When YScTi (space group I4mm, tetragonal) is calculated with SevenNet-l3i5 (machine-learned potential), the E_f is 0.2 eV atom⁻¹.

When iron chromium sulfide (space group C2/m, monoclinic) ((001) in-plane biaxial strain of -2.4%, no out-of-plane cell relaxation) is calculated with DFT (r2SCAN), the theoretical band gap is 0.0 eV.

We ran PET-OMat-S (machine-learned potential) on CaRuCu2 (space group R3m, rhombohedral) and found that its G_H is 26.85 GPa, its Young's modulus (Voigt–Reuss–Hill average) is 70.33 GPa, its elastic constant C11 is 163.2 GPa, its elastic constant C12 is 67.21 GPa, its elastic constant C13 is 9.66 GPa and its elastic constant C33 is 95.80 GPa.

We ran hybrid DFT (HSE06) on HfTi2O (space group Cmmm) and found that its near-Fermi-level density of states (DOS, window half-width ≈ 0.2 eV) is 0.384 states/eV per atom, its average band velocity magnitude at E_F is 4.258 10⁵ m/s, its G_H is 115.7 GPa, its Young's modulus (Voigt–Reuss–Hill average) is 281.5 GPa, its VRH Poisson's ratio is 0.216 and its polycrystalline longitudinal sound velocity is 6.190 km s⁻¹.

When KSnFI2 (space group P21/m, monoclinic) (under biaxial strain of +3% in the (001) plane) is calculated with evGW@r2SCAN, the theoretical E_g^dir is 4.348 eV.

We ran BEEF-vdW on Ba2PtH4 (space group I4/mmm, tetragonal) and found that its G_H is 11.49 GPa, its Young's modulus (Voigt–Reuss–Hill average) is 30.72 GPa, its elastic constant C11 is 66.57 GPa, its elastic constant C12 is 13.28 GPa and its elastic constant C13 is 16.88 GPa.

When IrRh2Si2 (space group C2/m, monoclinic) is calculated with r2SCAN+SOC (remark: doubtful: it includes the strain energy of another functional's geometry), the mixing enthalpy with respect to P-3m1 Ir3Si2 and P-3m1 Rh3Si2 is 8.459 meV per atom.

When Nb3Se2 (space group R-3m) is calculated with DFT (LDA), the near-Fermi-level density of states (DOS, window half-width ≈ 0.2 eV) is 0.824 states/eV per atom.

We ran TASK on cadmium stannate (space group Pbam, orthorhombic) and found that its theoretical E_g^dir is 2.001 eV.

We ran hybrid DFT (HSE06) on Cd2HgMgS4 (space group Pmm2, orthorhombic) and found that its lowest ω_opt(Γ) (< 0 if imaginary) is 35.25 1/cm.

We ran DFT (r2SCAN) on Mg2CdZnS4 (space group P-42m, tetragonal) and found that its V/N is 22 Å³ per atom.

When TiNbAu (space group P4/nmm) is calculated with SCAN+rVV10, the E_f is -0.4 eV atom⁻¹.

We ran DFT (r2SCAN) on MoCu3 (space group Fm-3m, cubic) and found that its lowest ω_opt(Γ) (< 0 if imaginary) is 175.3 1/cm.

We ran rev-vdW-DF2 on AlB3N4 (space group Cm, monoclinic) (under uniaxial strain of -0.8% in the [100] direction) and found that its theoretical E_g^dir is 3.094 eV.

When Sc3ZnGa2 (space group P4/mmm, tetragonal) is calculated with DFT (r2SCAN), the near-Fermi-level density of states (DOS, window half-width ≈ 0.2 eV) is 0.489 states/eV per atom, the directionally averaged bare plasma frequency is 3.247 eV, the in-plane Drude plasma frequency is 3.569 eV, the ω_p ∥ c is 2.483 eV, the mean ρ_0 × λ over crystal directions is 21.06 10⁻¹⁶ Ω m² and the in-plane ρλ product is 17.45 10⁻¹⁶ Ω m².

We ran optB86b-vdW on NiPtH6 (space group R-3, rhombohedral) and found that its near-Fermi-level density of states (DOS, window half-width ≈ 0.2 eV) is 0.156 states/eV per atom.

When SiSn (space group P63mc) is calculated with GFN1-xTB (tight binding) (remark: without LO-TO splitting), the maximum zone-center phonon frequency (no LO-TO splitting) is 358 1/cm.

We ran DFT (r2SCAN) on LiTiNO (space group Pmmn) and found that its E_f is -2.3 eV atom⁻¹.

We ran DFT (PBEsol) on In7P2As2Sb3 (space group R3m) (-2.4% uniaxial strain along [0001]) and found that its lowest ω_opt(Γ) (< 0 if imaginary) is 21.18 1/cm.

When vanadium carbide (space group Cmcm, orthorhombic) is calculated with PET-OMat-S (machine-learned potential), the lowest ω_opt(Γ) (< 0 if imaginary) is -404.6 1/cm.

We ran r2SCAN+rVV10 on HfWMo2Se8 (space group C2, monoclinic) and found that its average Se-site bond length (3 nearest neighbors) is 2.566 Å.

When V2Ir3 (space group I4/mmm) is calculated with AM05, the near-Fermi-level density of states (DOS, window half-width ≈ 0.2 eV) is 1.482 states/eV per atom.

When Ti2CoS3 (space group P6322) is calculated with DFT (r2SCAN) (remark: not the ground state), the near-Fermi-level density of states (DOS, window half-width ≈ 0.4 eV) is 0.506 states/eV per atom, the degree of spin polarisation around E_F is 49.87 %, the maximum zone-centre vibrational frequency of the computational cell is 345.8 1/cm and the largest local magnetic moment (spin contribution) is 1.970 μ_B.

When TiAl2 (space group Cmmm, orthorhombic) (applied [100]–[001] shear of +6.75%) is calculated with EAM (force field), the lowest ω_opt(Γ) (< 0 if imaginary) is 197.0 1/cm.

We ran DFT (PBEsol) on La4Ru4Si3Ge (space group I4mm, tetragonal) (under 1 GPa pressure) and found that its near-Fermi-level density of states (DOS, window half-width ≈ 0.4 eV) is 0.693 states/eV per atom.

When kesterite AgCuZnSnSe4 is calculated with DFT (r2SCAN), the lowest ω_opt(Γ) (< 0 if imaginary) is 41.14 1/cm, the directionally averaged lattice thermal conductivity κ_L at 300 K is 2.446 W/m·K, the lattice thermal conductivity κ_⊥ (normal to c) at 300 K is 2.447 W/m·K, the c-axis lattice thermal conductivity at 300 K is 2.444 W/m·K and the κ_l,avg (300 K, no isotope scattering) is 2.460 W/m·K.

We ran AM05 on Sr4SeS5 (space group Cm) (remark: doubtful: it includes the strain energy of another functional's geometry) and found that its E_f is -1.5 eV atom⁻¹.

When Sc2Ga3N5 (space group Imm2, orthorhombic) is calculated with PET-MAD-S 1.6 (machine-learned potential), the lowest ω_opt(Γ) (< 0 if imaginary) is 117.2 1/cm.

When Nb2TaVC2 (space group Cm, monoclinic) is calculated with PET-OMat-S (machine-learned potential), the lowest ω_opt(Γ) (< 0 if imaginary) is 137.3 1/cm.

We ran DFT (PBEsol) on rubidium hexafluorohafnate (space group P-3m1, trigonal) and found that its V/N is 17 Å³ per atom. Measurements on it find a volume of 17.43 Å³/atom (diffraction).

We ran PET-OMAD-S+D3(BJ) (machine-learned potential) on Sb2Te2SeS (space group P-1, triclinic) and found that its G_H is 14.42 GPa, its Young's modulus (Voigt–Reuss–Hill average) is 38.61 GPa, its maximum zone-centre vibrational frequency of the computational cell is 286.5 1/cm, its VRH Poisson's ratio is 0.339, its polycrystalline longitudinal sound velocity is 3.015 km s⁻¹ and its polycrystalline transverse sound velocity is 1.488 km s⁻¹.

We ran DFT (PBEsol) on TiPdB (space group P-3m1, trigonal) and found that its in-plane ρλ product is 7.853 10⁻¹⁶ Ω m², its c-axis resistivity–mean free path product is 75.36 10⁻¹⁶ Ω m², its VRH Poisson's ratio is 0.270, its polycrystalline longitudinal sound velocity is 6.569 km s⁻¹, its polycrystalline transverse sound velocity is 3.690 km s⁻¹ and its Debye temperature from elastic constants is 535.5 K.